Computed values

1. AgCuAu2Sn2 (space group #71): PET-OMAD-S (machine-learned potential) average volume per atom 18.7 A^3/atom
2. A15 Mo3Ga, (001) biaxial strain, ε = +2.25%: PBE average volume per atom 15.8 A^3/atom; vs observed: unstrained Mo3Ga (Pm-3n): volume = 15.06 Å³/atom (65 K, diffraction)